DFT results

crystal  symmetry  case  functional  atomic volume [A^3/atom]  measured
CoGeO3  R32  spins ferromagnetic  r²SCAN  10  CoGeO3 (C2/c): volume 11.11 Å³/atom (diffraction)
orthorhombic Sn2SeTe  Pmn21, #31  +2.4% uniaxial strain along [100]  r²SCAN+rVV10  30  -
monoclinic C5H4Br2OS2  C2/c, #15  -  r²SCAN+D3(BJ)  15  volume 15.00 Å³/atom (100 K, diffraction)
cubic TiRhCoGa  F-43m, #216  -  GGA-PBEsol  13  -
chalcopyrite ZnSnAs2  I-42d, #122  -  DFT-LDA  24  volume 25.04 Å³/atom (diffraction)
tetragonal KNbO3  -  -1% biaxial strain in the (110) plane  r²SCAN  13  unstrained KNbO3 (P4mm): volume 12.98 Å³/atom (diffraction)
tetragonal Al3Sc2In2N7  I4/mmm, #139  -  r²SCAN  11  -
monoclinic BiTaS4  P2/m, #10  -  DFT-LDA  22  -
trigonal SrCuTeO6  P-31c, #163  -  PET-OMat-S (machine-learned potential)  14  -
tetragonal PdNiGe  P4/nmm, #129  -  vdW-DF2  15  -
rhombohedral Zn4Mg3Se3Te4  R3m, #160  -  GGA-PBEsol  27  -
tetragonal PbCl2F  I4/mmm, #139  -  HSE  33  -
trigonal HfZrSnSe6  P3m1, #156  -  GGA-PBEsol  24  -
orthorhombic CO2  Pbcn, #60  at 2 GPa  r²SCAN+D3(BJ)-ATM  12  CO2 (Pa-3) at ambient pressure: volume 14.82 Å³/atom (150 K, diffraction)
tetragonal MgFePd6  P4/mmm, #123  +2% biaxial strain in the (001) plane  GGA-PBEsol  15  -
rhombohedral Ga6AlN3As4  R3m, #160  -  r²SCAN  18  -